Formula; Space group; Case; Functional; Result; experiment
C10H6N2O4; P-1; at a pressure of 3 GPa; r²SCAN+D4; volume 8.6 Å³/atom; C10H6N2O4 (P-1) at ambient pressure: volume 10.78 Å³/atom (diffraction)
Au2Cr; I4/mmm; -; WC; "electronic DOS in a window of about ±0.4 eV centered on the Fermi energy 0.692 states/eV per atom; highest spin moment of any atom 3.267 μB"; -